1. BaAg3Si in I4mm: DFT (r2SCAN) mean atomic volume 23.3 Å³ per atom
2. HgZn2SSe2 in P3m1: PET-MAD-S 1.6 (machine-learned potential) mean atomic volume 23.8 Å³ per atom
3. CdZnIn4O8 in R3m, +0.8% biaxial strain in the (0001) plane: AM05 mean atomic volume 13.7 Å³ per atom
4. MoGeSi in I4mm: HISS mean atomic volume 13.8 Å³ per atom
5. LaCuSn in P63mc: DFT (r2SCAN) (remark: doubtful: this method may have relaxed the cell to another structure than the given one) mean atomic volume 25.2 Å³ per atom
6. GeO2 in Ima2: DFT-PBEsol mean atomic volume 19.2 Å³ per atom [experiment: GeO2 (P42/mnm): volume 9.20 Å³/atom (diffraction)]
7. Nb4ZnSiC2 in P-6m2: DFT (r2SCAN) mean atomic volume 14.3 Å³ per atom
8. BaAgGe in P4/nmm: SOGGA mean atomic volume 26.0 Å³ per atom
9. La3Sb2Te in P-3m1: r²SCAN+SOC mean atomic volume 35.0 Å³ per atom
10. ZrTi2Ru3 in P4/mmm: OFR2 mean atomic volume 15.2 Å³ per atom
11. Hf2TiSb in P4/mmm: PET-OMat-S (machine-learned potential) mean atomic volume 20.7 Å³ per atom
12. In2Al3P2Sb3 in R3m, at 2 GPa: DFT (r2SCAN) mean atomic volume 27.0 Å³ per atom
13. L12 TiNi3 in Pm-3m: PET-OMat-S (machine-learned potential) mean atomic volume 11.7 Å³ per atom [experiment: TiNi3 (P63/mmc): volume 11.67 Å³/atom (diffraction)]
14. MoAgNi2 in Pmm2: DFT-PBEsol mean atomic volume 13.0 Å³ per atom
15. Zr2As in P4/nmm: DFT-PBEsol mean atomic volume 19.2 Å³ per atom
16. CaBiO2Cl in P21/m: r²SCAN+D3(BJ) mean atomic volume 19.4 Å³ per atom
17. ScB4N5 in I-4m2: MS-PBEl mean atomic volume 7.3 Å³ per atom
18. Sc6TeSe12 in R-3: DFT-PBEsol mean atomic volume 23.7 Å³ per atom
19. SrSn2Te3 in P-3m1: DFT (r2SCAN) mean atomic volume 34.5 Å³ per atom
20. Zn2Hg4TeSe5 in Cm: DFT-PBEsol mean atomic volume 27.4 Å³ per atom
21. Bi4As2Se3 in P-3m1, -3% uniaxial strain along [1-100]: HSE06+D3 mean atomic volume 27.6 Å³ per atom
22. γ-Sr2GeSe4, -0.75% biaxial strain in the (001) plane: PET-OMAD-S (machine-learned potential) mean atomic volume 27.9 Å³ per atom [experiment: unstrained Sr2GeSe4 (Ama2): volume 28.70 Å³/atom (diffraction)]
23. AgZnPO4 in I-4: hybrid DFT (HSE06) mean atomic volume 14.5 Å³ per atom [experiment: AgZnPO4 (P21/c): volume 14.08 Å³/atom (296 K, diffraction)]
24. GeSi2 in P-3m1, +3% biaxial strain in the (0001) plane: DFT (r2SCAN) mean atomic volume 21.9 Å³ per atom
25. Ti2WCu in Fm-3m: r²SCAN+rVV10 mean atomic volume 14.9 Å³ per atom
26. Na2TiF6 in P-31m: DFT-PBEsol mean atomic volume 13.0 Å³ per atom [experiment: Na2TiF6 (P-3m1): volume 13.93 Å³/atom (diffraction)]
27. K2SiN2 in I4/mmm: rMS-RPBEl mean atomic volume 23.9 Å³ per atom
28. SrMgCd2Zn2 in P-3m1: OFR2 mean atomic volume 22.5 Å³ per atom
29. Y2InGaSe in Cm: r²SCAN+SOC mean atomic volume 24.2 Å³ per atom
30. Rb2AuCuSe2 in C2/m, +1% uniaxial strain along [100]: DFT-PBEsol mean atomic volume 33.6 Å³ per atom
31. Mg3InAlS6 in R3m: PET-OMat-S+D3(BJ) (machine-learned potential) mean atomic volume 21.6 Å³ per atom
32. CdCN2 in R-3m: DFT (r2SCAN) mean atomic volume 13.3 Å³ per atom [experiment: volume 13.10 Å³/atom (diffraction)]